Computed values

Compound, Symmetry, System, measured, Functional, Remark, Result
BiCl5, P6_3/mmc, -, -, MS0, doubtful: it includes the strain energy of another functional's geometry, formation enthalpy -0.47 eV per atom
Li6PO5I, F-43m, under biaxial strain of +2% in the (001) plane, -, MS0, -, volume 11.5 Å3/atom
ZnInPTe, R3m, -, -, optPBE-vdW, -, formation enthalpy -0.34 eV per atom
Au3Cu3Sn2, Pmmm, -, -, PET-OMat-S (machine-learned potential), -, lowest zone-center optical phonon frequency (negative if imaginary) 35.59 cm^-1
CoB, P-6m2, using the RuB cell parameters, "unstrained CoB (Pnma): band gap = 0 eV (a metal, no gap)", LDA, -, computed band gap Eg 0.00 eV
CoPdNi4, Pm, -, -, PET-OMat-S (machine-learned potential), -, volume 11.6 Å3/atom
ordered NiSCl0.5I0.5, Pmm2, -, -, rev-vdW-DF2, -, volume 20.4 Å3/atom
IrSn, R-3m, -, -, MACE-MPA-0 (machine-learned potential), -, B0 166 GPa
ordered Ba1.5Sr0.5PbO4, Amm2, -, -, DD-PBE0, -, computed band gap Eg 2.89 eV
MgAu2Ga, P6_3/mmc, under biaxial strain of +1% in the (11-20) plane, -, r2SCAN+rVV10, -, computed band gap Eg 0.00 eV
YbMn2Ge2, I4/mmm, -, -, MACE-MPA-0 (machine-learned potential), not the ground state, formation enthalpy -0.44 eV per atom
Pb4SbAsBr2, I-4m2, under biaxial strain of +1.5% in the (001) plane, -, WC, -, volume 32.4 Å3/atom
Sc3Ru2Ga, P4/mmm, +1% biaxial strain in the (001) plane, -, LDA, -, density of states N(E) averaged over approximately EF ± 0.2 eV 0.514 states/eV per atom
ordered Sn0.5Ge0.5Pb3, Pmm2, at 1.5 GPa, -, r2SCAN, -, a-axis length 4.675 Å; b 4.696 Å; cell parameter along the c axis 13.48 Å; theoretical density 8.047 g cm⁻³; mean NN distance 2.854 Å; shortest Pb nearest-neighbour distance 2.767 Å
TiRh, P4/mmm, -, volume = 14.95 Å³/atom (diffraction), TM, -, volume 14.7 Å3/atom
ZrVS2, Pmma, -, -, SevenNet-l3i5 (machine-learned potential), -, "GH 53.06 GPa; Hill-averaged Young's modulus 142.5 GPa; Poisson's ratio from the Hill-averaged bulk and shear moduli 0.343; polycrystalline longitudinal sound velocity 6.400 km s⁻¹; speed of sound (shear waves, polycrystal) 3.129 km s⁻¹; Debye temperature from elastic constants 417.0 K"
TiIr3Ga2, P4/mmm, at 5 GPa, -, r2SCAN, -, volume 13.9 Å3/atom
Zr2Nb2Ge3, C2/m, -, -, SG4, doubtful: it includes the strain energy of another functional's geometry, formation enthalpy -0.54 eV per atom
Sr3Sb2P, P-62m, +2.4% [1-100]/[11-20] shear strain, -, HSE06, -, computed smallest direct gap 1.389 eV; strain energy 1.204 meV/atom; shearing stress 0.468 GPa
LaCuO3, Ama2, -, -, PBEsol, -, a-axis length 5.408 Å; b 12.65 Å; cell parameter along the c axis 3.985 Å; theoretical density 6.101 g cm⁻³; mean NN distance 1.949 Å
C4H6S, C2/c, -, -, HSE06+D3(BJ), without LO-TO splitting, highest-frequency Γ mode without LO–TO splitting 3168 cm^-1
paramontroseite VO2, Pnma, -, -, SOGGA11, -, density of states N(E) averaged over approximately EF ± 0.4 eV 0.583 states/eV per atom; spin polarization around the Fermi energy 79.01 %; maximum spin magnetic moment on a single atom 0.982 μB
Sc5Pt4Ga, P4/mmm, -, -, PET-OMat-S (machine-learned potential), -, formation enthalpy -1.10 eV per atom
La3ScSb5, P6_3/mcm, -, -, PBEsol, -, formation enthalpy -1.13 eV per atom